Crystal & Space group & System & Method & Remark & Result & observed \\
\hline
Sr2SeSO2 & #9 & (001) plane strained biaxially by +3% & PBEsol & - & strain energy per atom 10.74 meV per atom; mean in-plane stress σ∥ (positive = tensile) 2.618 GPa & - \\
CdSnO2 & P21/m & at 6 GPa & PET-MAD-S 1.6+D3(BJ) (machine-learned potential) & - & average volume per atom 15.2 Å³ per atom & - \\
CaSrSn2Se6 & Fm-3m & - & SevenNet-l3i5 (machine-learned potential) & - & lowest zone-center optical phonon frequency (negative if imaginary) -141.2 cm⁻¹ & - \\
CrOsHgZn & #99 & under 8 GPa pressure & r²SCAN & - & magnetic moment per atom 0.84 Bohr magnetons per atom & - \\
B32 lithium aluminide & - & (111) plane strained biaxially by +2% & r²SCAN & - & N(E) within ~0.2 eV of EF 0.138 states/eV per atom; strain energy per atom 5.031 meV per atom; mean in-plane stress σ∥ (positive = tensile) 2.465 GPa & - \\
AuCuGe2 & #164 & (10-10) plane strained biaxially by +2% & LDA & - & N(E) within ~0.2 eV of EF 0.373 states/eV per atom; Fermi-surface average of vF 9.634 10⁵ m/s & - \\
RbKSb2O6 & P4/mmm & - & PBEsol & - & formation energy from the elements -1.57 eV atom⁻¹ & - \\
Pb5S3Se2 & R-3m & +3% biaxial strain in the (0001) plane & PBEsol & - & strain energy per atom 11.17 meV per atom; mean in-plane stress σ∥ (positive = tensile) 2.185 GPa & - \\
IrCo2NiAl4 & #123 & - & PBEsol & - & magnetic moment per atom 0.09 Bohr magnetons per atom & - \\
Hf2PtGa & #47 & - & MACE-MPA-0 (machine-learned potential) & - & average volume per atom 18.2 Å³ per atom & - \\
K2NiF4-type dicalcium silicate & - & (110) plane strained biaxially by +2% & MACE-MPA-0 (machine-learned potential) & - & average volume per atom 11.3 Å³ per atom & unstrained Ca2SiO4 (P21/c): volume = 12.32 Å³/atom (diffraction) \\
LaYAl2S6 & R32 & +2.4% biaxial strain in the (0001) plane & PBEsol & - & strain energy per atom 11.61 meV per atom; mean in-plane stress σ∥ (positive = tensile) 3.945 GPa & - \\
ordered In0.25Ga0.25Al0.5N & #121 & shear strain of +2.25% between the [100] and [001] directions & HSE06@PBE & - & calculated bandgap energy 2.91 eV & - \\
ordered Cd0.5Hg0.5S & #115 & in the unit cell of CdHgSe2 & PBEsol & - & ⟨dNN⟩ 2.638 Å; average of the 4 shortest interatomic distances from the S site 2.646 Å & - \\
ordered GaP0.25As0.75 & #42 & - & PET-OMAD-S (machine-learned potential) & - & relative energy E_rel (reference: Pmm2 ordering) -1.048 meV per atom & - \\
HgMnS2 & R3m & - & PBEsol & not the ground state & crystallographic density Dx 5.736 g/cm³; ⟨dNN⟩ 2.415 Å; unit-cell edge length a 4.046 Å; c 19.59 Å; average of the 4 shortest interatomic distances from the Hg site 2.536 Å & - \\